1. β-cristobalite silicon dioxide [I-42d, tetragonal]: r2SCAN meta-GGA (remark: without LO-TO splitting) highest-frequency Γ mode without LO–TO splitting 1138 cm-1 [experimental value: SiO2 (rutile (stishovite), P42/mnm): highest zone-centre phonon 967 cm⁻¹ (Raman scattering)]
2. Cu2HgSiSe4 [I-42m, tetragonal], -1.5% isotropic strain within the (001) plane: PET-OMAD-S (machine-learned potential) (remark: without LO-TO splitting) highest-frequency Γ mode without LO–TO splitting 409 cm-1
3. Tl2SiSe3 [P-1, triclinic]: SevenNet-0 (machine-learned potential) (remark: without LO-TO splitting) highest-frequency Γ mode without LO–TO splitting 396 cm-1
4. SnPtS2Se2 [C2/m, monoclinic], ε = +1.6% along [001], all other strain components zero: HSE06+D3(BJ) (remark: without LO-TO splitting) highest-frequency Γ mode without LO–TO splitting 335 cm-1